At the WC level, a (001) slab of monoclinic MnFe$_2$CoNi$_2$ (No. 10) (12.2-Å-thick slab) shows an electronic density of states near the Fermi level (within about 0.2 eV) of 0.662 states/eV per atom, a spin polarization P close to the Fermi level of -38.60 % and a largest atomic spin magnetic moment of 3.253 Bohr magnetons.

According to r2SCAN, Ge substituting for Si in SiO2 (I-4) (1 in 12) (remark: doubtful: it includes the strain energy of another functional's geometry) has an energy of substitution of 4.12 eV.

According to PBEsol+D3(BJ), monoclinic InSb$_3$Se$_2$Te$_4$ (No. 6) (remark: doubtful: it includes the strain energy of another functional's geometry) has a ΔE$_f$ of -0.18 eV atom⁻¹.

At the rSCAN level, a (11$\bar{2}$0) slab of wurtzite aluminum antimonide (10.9-Å-thick slab) shows an ionization potential (IP) of 5.28 eV. In experiments on AlSb (phase not stated), the ionisation energy is 5.22 eV (photothreshold).

At the LDA level, orthorhombic Sc$_2$InAl$_2$N$_5$ (No. 44) shows a ΔE$_f$ of -1.69 eV atom⁻¹.

According to PBEsol, a (100) slab of monoclinic IrCoGeSi (No. 4) (4.6-Å-thick slab) has a surface energy per unit area of 1.43 J/m².

According to PBE, an O$_{\mathrm{C}}$ center (site 3 of 3) in monoclinic Nb$_6$C$_5$ (x_O = 20%) has an electronic density of states near the Fermi level (within about 0.4 eV) of 0.451 states/eV per atom.

At the PBE level, a (100) slab of orthorhombic Ga$_2$AlSb$_3$ (No. 44) (8.8-Å-thick slab) shows an ionization potential (IP) of 4.64 eV.

At the optB88-vdW level, a (11$\bar{2}$0) slab of rhombohedral B$_2$NP (No. 160) (5.8-Å-thick slab) shows an ionization potential (IP) of 5.59 eV.

At the HSE06@PBE level, Cd3SSeTe (Imm2) shows a computed minimum direct energy gap of 1.134 eV.

According to r2SCAN, the (010) surface of TiIrSi2 (Pmc21) (4.6 Å film) has a mean nearest-neighbour (NN) spacing of 2.422 Å, a slab thickness between the outermost nuclei of 3.832 Å and a smallest interatomic separation of 2.337 Å.

According to HSE06@PBE, a (10$\bar{1}$0) slab of wurtzite cadmium(II) sulfide (7.1-Å-thick slab) has an ionization potential (IP) of 6.56 eV. When CdS (P63mc) is measured, the ionisation energy is 7.26 eV (photoemission).

According to r2SCAN, the (110) surface of chalcopyrite CdGeAs2 (I-42d) (8.6 Å film) has an ionization potential (IP) of 5.21 eV.

According to EAM (force field), a (11$\bar{2}$0) slab of rhombohedral NiAl (nickel monoaluminide) (No. 166) (8.2-Å-thick slab) has a surface energy per unit area of 1.72 J/m².

At the PBEsol+D3 level, a neutral Cu$_{\mathrm{i}}$ center in wurtzite magnesium telluride (biaxially strained by -0.75% in the (0001) plane, cell of 36 atoms) (remark: doubtful) shows a total magnetic moment per cell of 0.242 Bohr magnetons and a largest atomic spin magnetic moment of 0.081 Bohr magnetons.

According to HSE06@PBE, a neutral V$_{\mathrm{O}}$ center (site 3 of 4) in rhombohedral CdZn$_5$O$_6$ (No. 146) (supercell of 24 atoms) has a computed largest energy gap near the Fermi level of 1.925 eV and a computed HOMO-LUMO gap of 1.925 eV.

At the LDA level, a (0001) slab of trigonal SnO$_2$ (stannic oxide) (No. 154) (10.6-Å-thick slab) shows a surface energy per unit area of 0.94 J/m².

At the HSE06 level, a (11$\bar{2}$0) slab of rhombohedral Cs$_2$O (cesium monoxide) (No. 166) (6.4-Å-thick slab) shows a computed minimum direct energy gap of 1.434 eV. In experiments on bulk Cs2O (R-3m), the smallest direct gap is 2.2 eV (powder, 4.2 K, optical absorption).

According to PBEsol, YSc2N3 (I4/mmm) has a lattice parameter along the a axis of 3.273 Å, a lattice constant c of 13.78 Å, a crystal density of 4.969 g/cm^3, a mean nearest-neighbour (NN) spacing of 2.210 Å and a smallest interatomic separation of 2.158 Å.

According to PBEsol, Ti₂NbVGe₈ (titanium niobium vanadium germanide) (C222) has a computed bandgap of 0.00 eV.

According to PBEsol, monoclinic BiSbSTe$_2$ (No. 6) has a smallest interatomic separation of 2.589 Å.

According to mBJ, O substituting for F in matlockite-type BaFCl (P4/nmm) (12.5% O) has a computed HOMO-LUMO gap of 4.201 eV.

According to LDA, monoclinic MoSeS (molybdenum sulfide selenide) (No. 6) has an enthalpy of mixing ΔH$_{mix}$ from the R3m end members MoS$_2$ and MoSe$_2$ of 3.819 meV per atom.

According to LDA, a neutral Si$_{\mathrm{Ge}}$ center (site 2 of 2) in rhombohedral GeSi$_4$ (No. 160) (40-atom host supercell, Si-rich regime) (remark: doubtful: it includes the strain energy of another functional's geometry) has an E$_{form}$ of 0.07 eV.